Simulation summary

crystal & space group & system & measured & functional & remark & result \\
\hline
chalcopyrite-type CuPN₂ & - & Ge replacing N, 25% Ge doping & - & mBJ & - & calculated width of the largest electronic gap close to EF 1.496 eV; calculated electronic gap between occupied and empty levels 0.000 eV \\
CdSiP₂ chalcopyrite & - & Cr replacing Cd, 1-in-10 replacement & undoped CdSiP2 (I-42d): band gap = 2.2 eV & GGA-PBEsol & - & calculated width of the largest electronic gap close to EF 0.472 eV; calculated electronic gap between occupied and empty levels 0.472 eV \\
Ca₂FeSbO₆ & P2₁/c, No. 14 & neutral He interstitial, supercell of 40 atoms & - & HSE & not the ground state & calculated width of the largest electronic gap close to EF 3.224 eV; calculated electronic gap between occupied and empty levels 3.224 eV; total magnetic moment per cell 20 Bohr magnetons; largest local spin magnetic moment μ_spin 4.183 Bohr magnetons \\
Mg3HgS4 & Pmn21 & - & - & HISS & - & calculated width of the largest electronic gap close to EF 3.702 eV; calculated electronic gap between occupied and empty levels 3.702 eV \\
RhGaSe3 & - & Sn substituting for Ga in a sheet, 1 in 4 & - & HSE & doubtful: a missing or small moment may come from starting with too little spin, or none & calculated width of the largest electronic gap close to EF 0.753 eV; total magnetic moment per cell 0.000 Bohr magnetons; largest local spin magnetic moment μ_spin 0.000 Bohr magnetons \\
Cs3Cl2Br & P-3m1 & - & - & TPSS & - & calculated width of the largest electronic gap close to EF 5.058 eV; calculated electronic gap between occupied and empty levels 5.058 eV \\
In₂GaAl₃N₆ & R3, No. 146 & - & - & evGW@r²SCAN & - & calculated width of the largest electronic gap close to EF 2.805 eV; calculated electronic gap between occupied and empty levels 2.805 eV \\
Na₂TeO₃ & P2₁/c, No. 14 & - & - & r²SCAN0 & - & calculated width of the largest electronic gap close to EF 5.521 eV; calculated electronic gap between occupied and empty levels 5.521 eV \\